With PBEsol, we obtain for Li-site Cd (Cd_Li) in rhombohedral dilithium oxide (R-3m, #166) (doped at 1 in 16, biaxially strained by +1.6% in the (111) plane) (remark: doubtful: the moment doesn't fit the electron count, so bands are partly filled on this k-mesh) a M_tot per cell of 0.532 μ_B and a highest spin moment of any atom of 0.086 μ_B.

With r2SCAN+D3(BJ), we obtain for Se-site Sb (Sb_Se) in hexagonal TaWS2Se2 (P-6m2, #187) (1 of 8 replaced) (remark: doubtful) a N(E) within ~0.4 eV of E_F of 0.447 states/eV per atom.

With PBEsol, we obtain for rock salt titanium(III) nitride (Fm-3m, #225) a N(E) within ~0.2 eV of E_F of 0.403 states/eV per atom and an average band velocity magnitude at E_F of 7.322 10⁵ m/s.

Calculations on the (0001) facet of rhombohedral SnGe (R-3m, #166) (hydrogen-terminated film, 7.2 Å thick) with PBE yield a surface energy γ relative to the bulk crystal and gas-phase H2 of 0.402 J/m2.

With SCAN, we obtain for a neutral Se vacancy (site 3 of 3) in HfSnSSe3 (P3m1) (24-atom cell) (remark: doubtful: the moment doesn't fit the electron count, so bands are partly filled on this k-mesh) a M_tot per cell of 1.444 μ_B and a highest spin moment of any atom of 0.219 μ_B.

With PBE+D4, we obtain for an atomically thin sheet of rhombohedral gallium monosulfide (R-3m, #166) (3 monolayers) an EA of 3.99 eV.

Calculations on cubic Ag3HgLi12 (Pm-3m, #221) with PBE yield an E_form of -0.19 eV/atom.

Calculations on the (10-10) facet of wurtzite zinc monosulfide (P6_3mc, #186) (10.0 Å thick) with PBE0@PBE yield an ionisation energy of 7.23 eV. As measured, ZnS (phase not stated) has an ionisation energy of 7.5 eV.

Calculations on an atomically thin sheet of 2H-tungsten(IV) telluride (3 monolayers) with r2SCAN+rVV10 yield a cleaving energy of 0.38 J/m2.

With PBEsol, we obtain for the (10-10) facet of wurtzite aluminium nitride (P6_3mc, #186) (5.4 Å thick) an ionisation energy of 5.75 eV. Experiment gives AlN (P63mc) an ionisation energy of 9.5 eV (air-exposed epitaxial film, unchanged after sputter and anneal, synchrotron ARUPS).

With LDA, we obtain for Si-site B (B_Si) (site 1 of 5) in hexagonal CSi5 (P-6m2, #187) (doped with 3.33% boron) a N(E) within ~0.4 eV of E_F of 0.120 states/eV per atom.

Calculations on C substituting for N in Sr2NCl (R-3m) (under +1% of biaxial strain in the (0001) plane, 1 in 7) with r2SCAN+D3(BJ) (remark: doubtful: it includes the strain energy of another functional's geometry) yield a substitution energy E_sub of 3.87 eV.

With PBE, we obtain for monoclinic Pb5S4Te (C2/m, #12) a volume per atom of 28.6 Å³/atom.

With PBEsol, we obtain for N-site C (C_N) (site 2 of 2) in monoclinic YSc2N3 (C2/c, #15) (doped with 16.7% carbon) a computed energy gap between occupied and unoccupied states of 0.000 eV.

With r2SCAN, we obtain for a neutral Ga vacancy in wurtzite GaN (P63mc) (36-atom cell) a M_tot per cell of 3 μ_B and a highest spin moment of any atom of 0.519 μ_B.

With PET-OMAD-S+D3(BJ) (machine-learned potential), we obtain for an atomically thin sheet of monoclinic ScNbP2Br2 (Pm, #6) (3 monolayers) a cleaving energy of 0.69 J/m2.

Calculations on Sc3B5N8 (Cm) with PET-OMat-S (machine-learned potential) yield an E_form of -1.07 eV/atom.

With PET-OMat-S (machine-learned potential), we obtain for rhombohedral RuIr (R-3m, #166) a volume per atom of 14.2 Å³/atom.

Calculations on C-site P (P_C) (next to 4 Si) in trigonal WSiC2 (P3m1, #156) (1 of 16 replaced) with PET-MAD-S 1.6 (machine-learned potential) yield a substitution energy E_sub of 0.88 eV.

With PBE, we obtain for a (001)-cut slab of TiCu (ca. 12 Å thick) a unit cell dimension a of 3.125 Å, a mean distance to the closest neighbouring atom of 2.595 Å and a geometric thickness (center to center of the outermost atoms) of 9.968 Å.

Calculations on cubic GeAs3 (Im-3m, #229) with PBEsol yield an E_form of 0.06 eV/atom.

With LDA, we obtain for the (11-20) surface of RbAsF6 (R-3) (3.8 Å film) an EA of 3.46 eV.

With PBE, we obtain for the (11-20) surface of GeSi5 (P3m1) (5.9 Å film, hydrogen-capped) a computed electronic band gap of 1.51 eV.

With HSE06@PBE, we obtain for the (0 1 0) facet of orthorhombic InGaN2 (Pmc2_1, #26) (11.7 Å thick) an ionisation energy of 5.86 eV.

Calculations on trigonal MoVSSe3 (P3m1, #156) (biaxially strained by -1% in the (0001) plane) with PBE+D3(BJ) yield a N(E) within ~0.4 eV of E_F of 0.357 states/eV per atom, a spin polarization near E_F of -23.40 % and a highest spin moment of any atom of 0.710 μ_B.

Calculations on monoclinic Si6CN7 (Pm, #6) (large pair separation) with PBE+D3 yield a M_tot per cell of 2 μ_B and a highest spin moment of any atom of 0.848 μ_B.

With LDA, we obtain for the (11-20) facet of rhombohedral Pb2SSe (R-3m, #166) (4.2 Å thick) a computed electronic band gap of 1.53 eV. In experiments on bulk PbS0.5Se0.5 (alloy, Fm-3m), the band gap is 0.33 eV (300 K).

With GW (G₀W₀@PBE), we obtain for Sc2GeSiO7 (Cm) a computed electronic band gap of 7.07 eV.

Calculations on orthorhombic Hg4SeTeS2 (Pmm2, #25) with PBEsol yield a volume per atom of 28.5 Å³/atom.

With PBEsol, we obtain for a sheet of Al4TeSeSO (remark: doubtful) an EA of 4.25 eV.

With MACE-MPA-0 (machine-learned potential), we obtain for the (0 1 0) facet of monoclinic TaVH (Cm, #8) (8.1 Å thick) an E_surf of 2.49 J/m2.

With PBE, we obtain for tetragonal strontium titanium trioxide (P4mm, #99) a computed largest spacing between adjacent energy levels near the Fermi level of 1.839 eV and a computed energy gap between occupied and unoccupied states of 1.839 eV. Experimentally, SrTiO3 (cubic perovskite, Pm-3m) has a band gap of 3.25 eV.